Computed values

[DD-PBE0] theta-alumina, [100] axis strained uniaxially by +1.6%: calculated band gap = 7.94 eV; vs observed: unstrained Al2O3 (θ, C2/m): band gap 7.4 eV
[TPSSh] Cs2Te5 in C2/m, No. 12: calculated band gap = 1.11 eV
[DFT (PBEsol)] InGaO3 in R3c, No. 161: volume = 11.0 Å³/atom; vs observed: InGaO3 (P63/mmc): volume 11.42 Å³/atom (diffraction)
[DFT (r2SCAN)] Au2AgCuIn2 in C2: lowest optical phonon at the zone centre (negative if imaginary) = 26.27 cm⁻¹
[vdW-DF-cx] Hf2CN4 in P-3m1, No. 164, [0001] axis strained uniaxially by +1%: volume = 12.3 Å³/atom
[Stillinger-Weber (force field)] CdZn4Te5 in R3m, No. 160: lowest optical phonon at the zone centre (negative if imaginary) = 30.42 cm⁻¹
[hybrid DFT (HSE06)] Ce3YO in Pm-3m, at 0.5 GPa: density of states within about 0.2 eV of the Fermi level = 0.848 states/eV per atom
[PET-OMat-S (machine-learned potential)] SrPdAuSiGe in C2, No. 5: volume = 20.3 Å³/atom
[DFT (PBEsol)] Li3Y2ScS3Te3 in P31m, No. 157: static permittivity = 13.5
[DFT (PBEsol)] Cs2LiInCl6 in P-3m1, No. 164, +1.5% strain along [1-100], no Poisson relaxation: energy relative to the unstrained cell = 0.513 meV/atom, uniaxial stress, positive in tension = 0.379 GPa
[DFT (PBEsol)] YRu2Ga2C in P4/mmm, No. 123, lattice fixed to that of YFe2Ga2C: density of states within about 0.2 eV of the Fermi level = 0.486 states/eV per atom
[MACE-MPA-0 (machine-learned potential)] Rb2TlInO4 in P2/m, No. 10: shear modulus (Hill average) = 31.93 GPa, Young's modulus (Hill average) = 83.44 GPa, Poisson's ratio (Hill average) = 0.307, longitudinal speed of sound in a polycrystal = 4.095 km/s, transverse speed of sound in a polycrystal = 2.162 km/s, elastic Debye temperature = 280.8 K